How well do first-principles methods describe Cd2P3I (C2/c)?

Band gap. Calculations give 1.05 eV with PBEsol, 1.18 eV with BEEF-vdW, 1.40 eV with r2SCAN+rVV10, 1.06 eV with optB86b-vdW, 2.44 eV with PBE0@PBE, 1.14 eV with PBE+D3(BJ), 1.47 eV with SCAN, 1.07 eV with PBE, 1.41 eV with r²SCAN, 1.71 eV with HSE06@PBE, 1.96 eV with GLLB-SC, 1.80 eV with HSE06, 1.60 eV with HSE03 and 1.73 eV with HSEsol. Measurements give 1.74 eV (powder).